Calculated properties

compound	symmetry	system	functional	mean atomic volume [Å³/atom]	expt.
Na5PS	P4/mmm, tetragonal	-	PBEsol	21.8	-
AlHg2KS4	I222, orthorhombic	pressurized to 1.5 GPa	mBEEF	25.7	-
Al2GaN3	P3m1, trigonal	+2% (0001) biaxial strain	MS-PBEl	11.2	-
Al3PtMg3Ge2	P-62m, hexagonal	-	HISS	17.4	-
K2GeClBr3	Immm, orthorhombic	-	AM05	33.8	-
Sn2Ta	I4/mcm, tetragonal	-	PBEsol	21.8	Sn2Ta (Fddd): volume = 22.04 Å³/atom (diffraction)
Sn3Ge3Pb4	R3m, rhombohedral	-	PBEsol	33.4	-
fluorite-type CoSi2	Fm-3m, cubic	-	PBEsol	12.5	volume = 12.87 Å³/atom (diffraction)